Calculated properties

We ran DFT (PBEsol) on FePb2TaO6 (C2/m) and found that its average volume per atom is 13 Å3/atom. We ran DFT (PBE) on cubic perovskite SrVO3 (spins alternating (111) planes) and found that its near-Fermi-level density of states (DOS, window half-width ≈ 0.4 eV) is 0.341 states/eV per atom. We ran DFT-LDA on MnFePdNi5 (P4/mmm) and found that its near-Fermi-level density of states (DOS, window half-width ≈ 0.2 eV) is 0.847 states/eV per atom, its degree of spin polarisation around E_F is -25.66 % and its largest on-site spin moment is 2.988 μ_B. We ran DFT (PBEsol) on Sn3Ge5 (Pmm2) and found that its formation enthalpy is 0.1 eV/atom. When Pb2AlTaO6 (P4/mmm) (+0.5% biaxial strain in the (001) plane) is calculated with DFT (PBE), the lowest zone-center optical phonon frequency (negative if imaginary) is -34.03 cm-1, the one-third of the trace of the high-frequency dielectric tensor is 6.599 and the isotropically averaged refractive index n(λ → ∞) is 2.569. We ran DFT (PBEsol) on HfVO2S2 (Cmmm) (at 16 GPa) and found that its net spin moment is 0.1 μB/atom. We ran DFT (r2SCAN) on SiGe (P3m1) and found that its average volume per atom is 21 Å3/atom. When A15 Nb3Pt (+2% biaxial strain in the (001) plane, other dimensions held) is calculated with optB88-vdW, the near-Fermi-level density of states (DOS, window half-width ≈ 0.2 eV) is 1.300 states/eV per atom. We ran DFT (PBE) on Au2Ni3Sb2 (Cm) and found that its near-Fermi-level density of states (DOS, window half-width ≈ 0.2 eV) is 0.580 states/eV per atom. When BePtS3 (Cmcm) (at 4 GPa) is calculated with revPBE (remark: doubtful), the near-Fermi-level density of states (DOS, window half-width ≈ 0.2 eV) is 0.099 states/eV per atom. When unstrained TaMoN (P4/nmm) is measured, the volume is 12.34 Å³/atom (diffraction). When TaMoN (P4/nmm) (-0.75% biaxial strain in the (110) plane) is calculated with DFT (r2SCAN), the average volume per atom is 12 Å3/atom. We ran DFT (PBEsol) on ZrSn2PtTe8 (C2/m) and found that its near-Fermi-level density of states (DOS, window half-width ≈ 0.4 eV) is 0.492 states/eV per atom. When Cd2SSe (P-4m2) is calculated with r²SCAN+D3(BJ), the Hill-averaged shear modulus G_H is 15.61 GPa, the Hill Young's modulus E_H is 43.03 GPa, the elastic tensor component C11 is 86.15 GPa, the elastic tensor component C12 is 38.05 GPa and the elastic tensor component C13 is 53.28 GPa. We ran DFT-LDA on HfZrSe4 (P-3m1) and found that its lowest zone-center optical phonon frequency (negative if imaginary) is 27.06 cm-1. When AlGaAs2 (P-4m2) (on the lattice of AlGaP2) is calculated with PBE0@PBE, the calculated E_g (direct) is 2.556 eV. We ran DFT (PBEsol) on MgCd3Zn2Te6 (P3m1) (+1% biaxial strain in the (0001) plane) and found that its ΔE vs. the undeformed cell is 1.425 meV per atom and its mean in-plane stress σ_∥ (positive = tensile) is 0.768 GPa. When WHfCN (P4/mmm) is calculated with SevenNet-l3i5 (machine-learned potential), the lowest zone-center optical phonon frequency (negative if imaginary) is -269.3 cm-1. We ran DFT (PBE) on AgCu2In (P4/mmm) and found that its average volume per atom is 16 Å3/atom. When Rb4RuS4 (P-43m) is calculated with DFT-LDA (remark: doubtful: it includes the strain energy of another functional's geometry), the formation enthalpy is -0.8 eV/atom. We ran PET-OMAD-S (machine-learned potential) on In3BP4 (R3m) and found that its lowest zone-center optical phonon frequency (negative if imaginary) is 41.98 cm-1. We ran PET-MAD-S 1.6 (machine-learned potential) on cubic LaTiO3 (-2.4% biaxial strain in the (001) plane) and found that its ΔE vs. the undeformed cell is 17.27 meV per atom and its mean in-plane stress σ_∥ (positive = tensile) is -10.02 GPa. We ran DFT (PBEsol) on InGaAl2O6 (R3) (-1.5% biaxial strain in the (0001) plane) and found that its ΔE vs. the undeformed cell is 6.888 meV per atom and its mean in-plane stress σ_∥ (positive = tensile) is -7.285 GPa. Measurements on In (A6, I4/mmm) find a density of 7.31 g/cm³ (298 K). When In (I4_1/amd) is calculated with DFT (PBEsol), the ρ is 7.162 g/cc, the mean nearest-neighbour distance is 3.034 Å, the length of lattice vector a is 5.868 Å, the unit-cell parameter c is 3.093 Å and the mean distance between the indium site and the 6 closest atoms is 3.054 Å. We ran DFT (PBE) on TaNbW2Se8 (P-6m2) (remark: doubtful: it includes the strain energy of another functional's geometry) and found that its formation enthalpy is -0.7 eV/atom.